- Cu2ZnI4 [I-42m]: HSE06 crystallographic density Dx 5.103 g/cc, mean nearest-neighbour distance 2.640 angstrom, a-axis length 6.164 angstrom, unit-cell edge length c 11.99 angstrom, ⟨d⟩ from the Zn site to its 4 NNs 2.639 angstrom
- ordered Ba0.25Sr0.25Ca0.5S2 [P2]: HSE06 crystallographic density Dx 3.014 g/cc, mean nearest-neighbour distance 2.402 angstrom, a-axis length 8.673 angstrom, unit-cell parameter b 4.579 angstrom, unit-cell edge length c 8.843 angstrom, lattice angle β of the conventional cell 118.2 °
- AlGaInBAs2N2 [P1]: PBEsol crystallographic density Dx 5.440 g/cc, mean nearest-neighbour distance 1.906 angstrom, a-axis length 4.502 angstrom, unit-cell parameter b 5.429 angstrom, unit-cell edge length c 5.702 angstrom, average nearest-neighbor distance for arsenic atoms 2.322 angstrom
- SnIn2STe2 [P3m1]: r2SCAN crystallographic density Dx 6.128 g/cc, mean nearest-neighbour distance 2.963 angstrom, a-axis length 4.328 angstrom, unit-cell edge length c 10.62 angstrom, ⟨d⟩ from the Sn site to its 6 NNs 3.049 angstrom
- NiHfSi4 [R-3m]: r2SCAN crystallographic density Dx 6.290 g/cc, mean nearest-neighbour distance 2.370 angstrom, a-axis length 3.687 angstrom, unit-cell edge length c 23.52 angstrom, ⟨d⟩ from the Hf site to its 8 NNs 2.743 angstrom
- AgAuBr2Cl2 [P-1]: r²SCAN+D3(BJ) crystallographic density Dx 5.696 g/cc, mean nearest-neighbour distance 2.427 angstrom, a-axis length 4.114 angstrom, unit-cell parameter b 6.695 angstrom, unit-cell edge length c 12.02 angstrom, average nearest-neighbor distance for chlorine atoms 2.315 angstrom
- GaSrB2O6 [R-3]: r2SCAN crystallographic density Dx 4.032 g/cc, mean nearest-neighbour distance 1.545 angstrom, a-axis length 4.857 angstrom, unit-cell edge length c 16.63 angstrom, ⟨d⟩ from the Ga site to its 6 NNs 1.973 angstrom
- SrPbCu2O2S2 [P3m1]: r²SCAN+rVV10 crystallographic density Dx 5.983 g/cc, mean nearest-neighbour distance 2.121 angstrom, a-axis length 3.793 angstrom, unit-cell edge length c 11.54 angstrom, average Cu-site bond length (first coordination sphere) 1.926 angstrom
- La4Pt2Zn3Ag3 [Fmm2]: r2SCAN crystallographic density Dx 8.630 g/cc, mean nearest-neighbour distance 2.770 angstrom, a-axis length 7.740 angstrom, unit-cell parameter b 9.199 angstrom, unit-cell edge length c 15.84 angstrom, ⟨d⟩ from the Pt site to its 3 NNs 2.633 angstrom
- ZnMg5O6 [P31m]: r2SCAN crystallographic density Dx 3.325 g/cc, mean nearest-neighbour distance 1.966 angstrom, a-axis length 5.665 angstrom, unit-cell edge length c 5.083 angstrom, mean nearest-neighbour (NN) distance of zinc for a coordination number of 4 1.989 angstrom, mean nearest-neighbour (NN) distance of magnesium for a coordination number of 4 1.969 angstrom
- IrWTa2 [Fm-3m]: r2SCAN crystallographic density Dx 18.70 g/cc, mean nearest-neighbour distance 2.771 angstrom, a-axis length 6.399 angstrom, ⟨d⟩ from the Ir site to its 8 NNs 2.771 angstrom
- Ga2AlW6C3 [Cm]: r2SCAN crystallographic density Dx 13.89 g/cc, mean nearest-neighbour distance 2.290 angstrom, lattice angle β of the conventional cell 103.7 °, mean nearest-neighbour (NN) distance of gallium for a coordination number of 12 2.846 angstrom, mean nearest-neighbour (NN) distance of aluminum for a coordination number of 12 2.848 angstrom
- Cr2LaSiGeC [P4mm]: r2SCAN crystallographic density Dx 6.401 g/cc, mean nearest-neighbour distance 2.323 angstrom, mean nearest-neighbour (NN) distance of silicon for a coordination number of 14 2.941 angstrom, mean nearest-neighbour (NN) distance of germanium for a coordination number of 14 2.968 angstrom
- Ag2PtPdSr2Ge4 [C222]: r2SCAN crystallographic density Dx 7.931 g/cc, mean nearest-neighbour distance 2.728 angstrom, a-axis length 6.296 angstrom, unit-cell parameter b 10.34 angstrom, unit-cell edge length c 6.324 angstrom, mean nearest-neighbour (NN) distance of palladium for a coordination number of 4 2.615 angstrom
- ordered Hf0.5Ti0.5Se1.5S0.5 [C2]: r²SCAN+rVV10 crystallographic density Dx 5.945 g/cc, mean nearest-neighbour distance 2.531 angstrom, a-axis length 12.18 angstrom, unit-cell parameter b 7.251 angstrom, unit-cell edge length c 6.264 angstrom, lattice angle β of the conventional cell 90.00 °
- Pt3Pd3Ag3InGa2 [Cmm2]: PBEsol crystallographic density Dx 13.27 g/cc, mean nearest-neighbour distance 2.659 angstrom, a-axis length 4.149 angstrom, unit-cell parameter b 12.41 angstrom, unit-cell edge length c 7.204 angstrom, mean nearest-neighbour (NN) distance of gallium for a coordination number of 12 2.735 angstrom
- YLa2F3At6 [Cm]: r²SCAN+D3(BJ) crystallographic density Dx 7.299 g/cc, mean nearest-neighbour distance 2.856 angstrom, a-axis length 7.361 angstrom, unit-cell parameter b 12.75 angstrom, unit-cell edge length c 8.521 angstrom, lattice angle β of the conventional cell 106.7 °
- AgNaK2F6 [Fm-3m]: r2SCAN crystallographic density Dx 3.498 g/cc, mean nearest-neighbour distance 2.266 angstrom, a-axis length 8.497 angstrom, ⟨d⟩ from the Ag site to its 6 NNs 2.067 angstrom
- ThK2GeSeS3 [Pm]: r2SCAN crystallographic density Dx 4.193 g/cc, mean nearest-neighbour distance 2.857 angstrom, a-axis length 7.160 angstrom, unit-cell parameter b 4.202 angstrom, unit-cell edge length c 7.716 angstrom, lattice angle β of the conventional cell 107.8 °
- GaB4As3PSb [P1]: r2SCAN crystallographic density Dx 5.212 g/cc, mean nearest-neighbour distance 2.089 angstrom, a-axis length 5.022 angstrom, unit-cell parameter b 6.102 angstrom, unit-cell edge length c 6.115 angstrom, mean nearest-neighbour (NN) distance of phosphorus for a coordination number of 3 1.990 angstrom
- ordered Ti0.25Zr0.75S1.25Se0.75 [P3m1]: rVV10 crystallographic density Dx 4.207 g/cc, mean nearest-neighbour distance 2.599 angstrom, a-axis length 3.691 angstrom, unit-cell edge length c 24.04 angstrom, ⟨d⟩ from the Zr site to its 6 NNs 2.624 angstrom
- ordered GaP0.8As0.2 [I-4m2]: r2SCAN crystallographic density Dx 4.386 g/cc, mean nearest-neighbour distance 2.373 angstrom, a-axis length 3.885 angstrom, unit-cell edge length c 27.46 angstrom, ⟨d⟩ from the Ga site to its 4 NNs 2.379 angstrom
- β-Al2TiO5 [Cmcm]: r2SCAN crystallographic density Dx 3.720 g/cc, mean nearest-neighbour distance 1.849 angstrom, a-axis length 3.592 angstrom, unit-cell parameter b 9.347 angstrom, unit-cell edge length c 9.670 angstrom, ⟨d⟩ from the Al site to its 6 NNs 1.917 angstrom [experimental value: density = 3.73 g/cm³ (298 K), a = 3.593, b = 9.431, c = 9.637 Å (orthorhombic pseudobrookite type, powder, 300 K, Cmcm setting, time-of-flight neutron diffraction, on the paper's own axes)]
- Be4TeS3 [Pm]: HSE06+D3 crystallographic density Dx 3.013 g/cc, mean nearest-neighbour distance 2.128 angstrom, a-axis length 6.139 angstrom, unit-cell parameter b 3.576 angstrom, unit-cell edge length c 6.782 angstrom, lattice angle β of the conventional cell 105.9 °
- CuKC2 [P4/mmm]: r2SCAN crystallographic density Dx 2.362 g/cc, mean nearest-neighbour distance 1.849 angstrom, a-axis length 4.260 angstrom, unit-cell edge length c 4.906 angstrom, ⟨d⟩ from the K site to its 8 NNs 3.076 angstrom
- TaRh2Al [P4/mmm]: r2SCAN crystallographic density Dx 11.93 g/cc, mean nearest-neighbour distance 2.624 angstrom, a-axis length 2.885 angstrom, unit-cell edge length c 6.920 angstrom, ⟨d⟩ from the Ta site to its 12 NNs 2.819 angstrom
- Ga2MgAs2O7 [R32]: HSE06 crystallographic density Dx 4.273 g/cc, mean nearest-neighbour distance 1.821 angstrom, a-axis length 5.044 angstrom, unit-cell edge length c 22.52 angstrom, ⟨d⟩ from the Mg site to its 6 NNs 2.213 angstrom
- ZnSiAs2 [R3m]: PBEsol crystallographic density Dx 4.684 g/cc, mean nearest-neighbour distance 2.358 angstrom, a-axis length 3.947 angstrom, unit-cell edge length c 19.18 angstrom, ⟨d⟩ from the Si site to its 4 NNs 2.433 angstrom [experimental value: ZnSiAs2 (chalcopyrite, I-42d): density = 4.7 g/cm³]
- VAlSr2O6 [Fm-3m]: PBEsol crystallographic density Dx 5.350 g/cc, mean nearest-neighbour distance 2.040 angstrom, a-axis length 7.568 angstrom, ⟨d⟩ from the V site to its 6 NNs 1.877 angstrom
- LiHf2Ti [P4/mmm]: r2SCAN crystallographic density Dx 8.611 g/cc, mean nearest-neighbour distance 2.977 angstrom, a-axis length 3.075 angstrom, ⟨d⟩ from the Li site to its 12 NNs 3.093 angstrom
- LuGe2NbO8 [I-4]: r2SCAN crystallographic density Dx 7.186 g/cc, mean nearest-neighbour distance 1.831 angstrom, a-axis length 4.846 angstrom, unit-cell edge length c 10.65 angstrom, ⟨d⟩ from the Lu site to its 8 NNs 2.276 angstrom
- double perovskite Cs2NaScBr6 [Fm-3m]: HSE06 crystallographic density Dx 3.857 g/cc, mean nearest-neighbour distance 2.942 angstrom, a-axis length 11.19 angstrom, ⟨d⟩ from the Sc site to its 6 NNs 2.652 angstrom [experimental value: a = 11.07 Å (elpasolite (cubic K2NaAlF6 type), powder X-ray diffraction)]